Compound & Space group & System & Theory & Remark & Magnetic moment [μB per atom] & lab value \\
\hline
NbMn2Al & Fm-3m & +1% biaxial strain in (001), no Poisson relaxation & PBE & - & 0.5 & - \\
Mn3Pd4NiGe2 & R-3m & - & PBE & - & 1.3 & - \\
CoIr2 & P-3m1 & +3% biaxial strain in the (0001) plane & LDA & - & 0.5 & - \\
Ca4In2Mn2O11 & P4/mmm & - & HSEsol & not the ground state & 0.3 & - \\
Ba3Mo2MnO9 & P63/mmc & - & PBE+U & - & 0.3 & - \\
NiCo2PtAl2 & P-4m2 & - & AM05 & - & 0.6 & - \\
elpasolite Rb2KCrF6 & - & - & PBE+U & - & 0.3 & - \\
FeCo3Cr2O8 & Cm & - & PBE+U & - & 0.1 & - \\
MnSnBi & Fmmm & under biaxial strain of -0.75% in the (010) plane & r2SCAN & - & 1.1 & - \\
NbVSe4 & P-6m2 & at the lattice parameters of NbVS4 & LDA & - & 0.1 & - \\
Mn6FePd & Pm-3 & - & PBEsol & not the ground state & 0.6 & - \\
Co3Ni3Cd2N2 & P4mm & - & PBEsol & - & 0.3 & - \\
CoNi2Cu3 & Pmmm & uniaxial strain ε = -3% along [010] & LDA & - & 0.4 & - \\
ScZrMn12P7 & Pm & - & PBE & - & 0.2 & - \\
Fe2P & Pnma & - & PBEsol & - & 0.5 & Fe2P (P-62m): saturation moment per atom 0.98 μB (single crystal, 4.2 K, magnetization along the principal axes) \\
La2ScTiO6 & P4/mmm & at 8 gigapascals & PBEsol & doubtful & 0.0 & - \\